Formula, Space group, System, Method, Remark, Result, experiment
HfZrTi₂S₈, P3m1, -2% [112̄0] uniaxial strain, r2SCAN+D3(BJ), -, lattice parameter a 3.531 Å; lattice constant c 23.14 Å; crystallographic density D_x 4.185 g/cm3; mean distance to the closest neighbouring atom 2.475 Å; shortest bond length from S to its first coordination sphere 2.433 Å; longest S–neighbour distance in the first coordination sphere 2.539 Å, -
TaIr, Cmcm, -, GGA-PBEsol, without LO-TO splitting, ω_max(Γ) 198 1/cm, -
ZrTi2AgN, P4/mmm, +2% uniaxial strain along [110], HSE, -, volume 15.4 Å3/atom, -
orthorhombic WB, -, "+2.4% strain along [010], no Poisson relaxation", r²SCAN, without LO-TO splitting, ω_max(Γ) 673 1/cm, -
RbMgH₂F, P4/mmm, +0.75% [110] uniaxial strain, PBEsol+D4, -, ε(0) 8.5, -
NiP₂, Pnnm, -, HSE, doubtful: it includes the strain energy of another functional's geometry, E_f -0.44 eV atom⁻¹, "NiP2 (C2/c): formation enthalpy -0.4457 eV/atom (powder, thermochemical tables)"
Ru₂Si, Fm3̄m, -, r²SCAN, -, electronic DOS in a window of about ±0.2 eV centered on the Fermi energy 1.043 states/eV per atom; mean carrier speed at the Fermi energy 5.129 10⁵ m/s, -
MgSb₂, Pna2₁, -, LDA, -, effective mass of electrons 0.47 mₑ, -
VTa₂B₂, P4/mbm, -, GGA-PBEsol, -, lowest zone-centre optic mode frequency (negative when imaginary) 135.1 1/cm; phonon contribution to the basal-plane electrical resistivity at 300 K 9.909 uOhm cm; phonon resistivity ρ_ph parallel to c at T = 300 K 7.231 uOhm cm; dimensionless electron–phonon coupling λ_el-ph 0.159; electron mean free path at 300 K 17.16 nm, -
V₄N₂AsSb, P6̄m2, -, HSE, -, electronic DOS in a window of about ±0.2 eV centered on the Fermi energy 0.577 states/eV per atom, -
YMnFeSi₂, I4̄m2, -, SevenNet-l3i5 (machine-learned potential), -, volume 15.5 Å3/atom, -
CsTlCu₂Br₄, I222, -, PET-OMAD-S (machine-learned potential), -, volume 33.0 Å3/atom, -
LaZrCo₂Ge₂, P3̄m1, -, SevenNet-0 (machine-learned potential), without LO-TO splitting, ω_max(Γ) 184 1/cm, -
ordered Mg₀.₇₅Zn₀.₂₅O, C2/m, -, HSE06+BSE, -, binding energy E_bind of the lowest momentum-direct exciton 0.578 eV; refractive index n at 589 nm with electron-hole interaction 1.829, -
AlIn3N4, P-43m, -, r²SCAN, -, maximum zone-centre phonon frequency ω_max of the modelled cell 646.8 1/cm; formation energy referenced to the F4̄3m phases of AlN and InN 37.47 meV atom⁻¹, -
HfMo, Fd3̄m, -, HISS, -, calculated band gap E_g 0.00 eV, -